DFT results

orthorhombic Mn3AlB4 in Pmmm, no. 47, under biaxial strain of -2% in the (001) plane by SevenNet-l3i5 (machine-learned potential) (remark: doubtful: it relaxed to a cell whose proportions differ from the given one's by over 8%) -> average volume per atom 8.4 A^3/atom
Ru2O2BrCl3 in C2 by rev-vdW-DF2 -> average volume per atom 18.9 A^3/atom
trigonal RuRh4Ni5 in P3m1, no. 156, under biaxial strain of +0.75% in the (0001) plane by DFT (PBEsol) -> average volume per atom 12.3 A^3/atom
cubic NiSeTe in P213, no. 198, under an applied pressure of 2.5 GPa by PET-OMat-S (machine-learned potential) -> average volume per atom 19.0 A^3/atom
La2NiLiGe4 in Amm2 by PET-OMat-S (machine-learned potential) -> average volume per atom 20.1 A^3/atom
rhombohedral CO2 (carbon dioxide) in R-3c, no. 167, under an applied pressure of 2 GPa by r2SCAN+D3(BJ) -> average volume per atom 12.2 A^3/atom [lab value: CO2 (Pa-3) at ambient pressure: volume 14.82 Å³/atom (150 K, diffraction)]
tetragonal Sc4AsSe3 in I4/mmm, no. 139 by HSE06 hybrid DFT -> average volume per atom 20.2 A^3/atom
D019 trititanium aluminide, under biaxial strain of -1.2% in the (10-10) plane by EAM (force field) -> average volume per atom 17.0 A^3/atom [lab value: unstrained Ti3Al (P63/mmc): volume 16.72 Å³/atom (300 K, diffraction)]
orthorhombic Cd2Pb2SeTe3 in Fmm2, no. 42 by PET-OMAD-S (machine-learned potential) -> average volume per atom 38.1 A^3/atom
CaIrO3-type zinc metagermanate by MACE-MPA-0 (machine-learned potential) -> average volume per atom 9.8 A^3/atom
monoclinic Pd5Ag in C2/m, no. 12, under biaxial strain of -2% in the (001) plane by PET-OMat-S (machine-learned potential) -> average volume per atom 15.4 A^3/atom
orthorhombic Ni2CuIn5 in Imm2, no. 44, under an applied pressure of 8 GPa by r2SCAN meta-GGA -> average volume per atom 17.8 A^3/atom
monoclinic Ag2ZnSiS2Te2 in C2, no. 5 by r2SCAN meta-GGA -> average volume per atom 25.2 A^3/atom
orthorhombic Mg2SbAs3 in Cmc21, no. 36, under an applied pressure of 2 GPa by r2SCAN meta-GGA -> average volume per atom 26.6 A^3/atom
C28H14O6 in P21/c by r2SCAN+D3(BJ) -> average volume per atom 9.7 A^3/atom [lab value: volume 10.24 Å³/atom (diffraction)]
rhombohedral EuCa6 in R-3, no. 148, under biaxial strain of -1.2% in the (0001) plane by DFT (PBEsol) -> average volume per atom 39.0 A^3/atom
triclinic CuAg3Hg2Si2S8 in P1, no. 1, under an applied pressure of 1 GPa by DFT (PBEsol) -> average volume per atom 20.6 A^3/atom
B2 RhGa by optB88-vdW -> average volume per atom 14.3 A^3/atom [lab value: volume 13.55 Å³/atom (diffraction)]
hexagonal CaCdPH in P63mc, no. 186, under biaxial strain of -2% in the (0001) plane by HSE06 hybrid DFT -> average volume per atom 18.8 A^3/atom
tetragonal AuCu2Li in I-4m2, no. 119, under biaxial strain of +0.8% in the (110) plane by PET-OMAD-S (machine-learned potential) -> average volume per atom 13.0 A^3/atom
alpha-TiAu, under uniaxial strain of -1.6% in the [001] direction by DFT-LDA -> average volume per atom 16.0 A^3/atom [lab value: unstrained TiAu (Pm-3m): volume 17.23 Å³/atom (diffraction)]
tetragonal CsRbCu2F6 in I422, no. 97, under an applied pressure of 2 GPa by PBE0 -> average volume per atom 15.1 A^3/atom
monoclinic Hf2Pd3Au4 in C2/m, no. 12 by GAM -> average volume per atom 17.7 A^3/atom
Ni3N in P6322, +1% biaxial strain in the (10-10) plane by HSE06 hybrid DFT -> average volume per atom 9.7 A^3/atom